Simulation summary

Crystal, Space group, System, Theory, Remark, Result, expt.
Al3N2P, "P3m1, No. 156", -, PET-OMat-S (machine-learned potential), -, Hill shear modulus 28.59 GPa; Hill Young's modulus EH 79.83 GPa; c11 191.3 GPa; c12 85.90 GPa; c13 73.60 GPa; c33 324.2 GPa, -
Ga3P2Sb, "P3m1, No. 156", -, PET-OMAD-S (machine-learned potential), -, Hill shear modulus 35.54 GPa; Hill Young's modulus EH 90.39 GPa; c11 115.0 GPa; c12 42.72 GPa; c13 35.31 GPa; c33 137.6 GPa, -
Ca2ZrTiO4S2, "I4mm, No. 107", -, DFT (LDA), -, Hill shear modulus 44.66 GPa; Hill Young's modulus EH 118.0 GPa; c11 228.8 GPa; c12 58.02 GPa; c13 82.43 GPa, -
face-centered cubic Rh, -, -, DFT-PBEsol, doubtful, Hill shear modulus 175.1 GPa; Hill Young's modulus EH 439.1 GPa; νH 0.254; longitudinal sound velocity vl (polycrystalline) 6.484 km/s; S-wave velocity of the polycrystalline material 3.724 km/s; elastic Debye temperature θD 516.7 K, "shear modulus = 153 GPa, Young's modulus = 379 GPa (fcc, 293 K), Poisson's ratio = 0.26 (fcc), longitudinal speed of sound = 6190 m/s, transverse speed of sound = 3465 m/s (polycrystal, 293 K), Debye temperature = 478 K (calorimetric, low-temperature limit)"
TaSi2C3, "P3m1, No. 156", -, SevenNet-0 (machine-learned potential), -, Hill shear modulus 80.69 GPa; Hill Young's modulus EH 214.2 GPa; c11 331.6 GPa; c12 143.9 GPa; c13 132.4 GPa; c33 382.2 GPa, -
In2Ga2SSe3, "P3m1, No. 156", -, MACE-MPA-0+D3(BJ) (machine-learned potential), -, Hill shear modulus 14.35 GPa; Hill Young's modulus EH 35.36 GPa; c11 75.43 GPa; c12 27.93 GPa; c13 5.10 GPa; c33 20.27 GPa, -
Co2Ni3Si10, "I4/mmm, No. 139", -, MACE-MPA-0 (machine-learned potential), -, Hill shear modulus 63.26 GPa; Hill Young's modulus EH 170.5 GPa; c11 282.8 GPa; c12 116.9 GPa; c13 159.1 GPa; c33 237.8 GPa, -
TaNb3P4, "P1, No. 1", P1 order with 50% unlike pairs, MACE-MPA-0 (machine-learned potential), -, Hill shear modulus 115.0 GPa; Hill Young's modulus EH 291.1 GPa; maximum zone-centre vibrational frequency of the computational cell 306.2 cm^-1; E − E(Cm ordering) 2.536 meV per atom, -
GaP, "R-3m, No. 166", -, DFT-PBE, -, Hill shear modulus 49.99 GPa; Hill Young's modulus EH 120.9 GPa; ΔE (vs. Pa-3 phase) -41.78 meV per atom, "GaP (F-43m): shear modulus = 56 GPa (polycrystal, 298 K), Young's modulus = 140 GPa"
NaCu4Bi2, R-3m, -, MACE-MPA-0 (machine-learned potential), doubtful: it relaxed to a cell whose proportions differ from the given one's by over 8%, Hill shear modulus 6.80 GPa; Hill Young's modulus EH 19.16 GPa; c11 67.50 GPa; c12 41.96 GPa; c13 22.78 GPa; c33 34.11 GPa, -
α-GeSe, Pnma, -, rVV10, -, Hill shear modulus 14.58 GPa; Hill Young's modulus EH 37.27 GPa; νH 0.278, -
Al2O3, R-3, -, rigid-ion Morse (force field), -, Hill shear modulus 118.9 GPa; Hill Young's modulus EH 305.6 GPa; c11 477.7 GPa; c12 218.1 GPa; c13 108.2 GPa; c33 362.2 GPa, "Al2O3 (phase not stated): shear modulus = 162 GPa, Young's modulus = 390 GPa (298 K)"
HfZrTi2N4, "Pmmm, No. 47", -, MACE-MPA-0 (machine-learned potential), -, Hill shear modulus 131.3 GPa; Hill Young's modulus EH 337.2 GPa; νH 0.285; longitudinal sound velocity vl (polycrystalline) 7.385 km/s; S-wave velocity of the polycrystalline material 4.053 km/s; elastic Debye temperature θD 605.8 K, -
TaWCo6, "P-6m2, No. 187", -, MACE-MPA-0 (machine-learned potential), -, Hill shear modulus 110.0 GPa; Hill Young's modulus EH 286.9 GPa; c11 407.0 GPa; c12 170.6 GPa; c13 151.6 GPa; c33 437.8 GPa, -
TaCo2Al, "P4/mmm, No. 123", -, MACE-MPA-0 (machine-learned potential), -, Hill shear modulus 68.89 GPa; Hill Young's modulus EH 186.0 GPa; c11 293.6 GPa; c12 140.5 GPa; c13 183.7 GPa; c33 258.6 GPa, -
cubic perovskite BaZrO3, -, -, rigid-ion Morse (force field), -, Hill shear modulus 104.3 GPa; Hill Young's modulus EH 262.3 GPa; c11 375.9 GPa; c12 82.82 GPa; c44 82.80 GPa; νH 0.258, "shear modulus = 103 GPa, Young's modulus = 240.5 GPa (polycrystal, 96% dense, 298 K), Poisson's ratio = 0.31"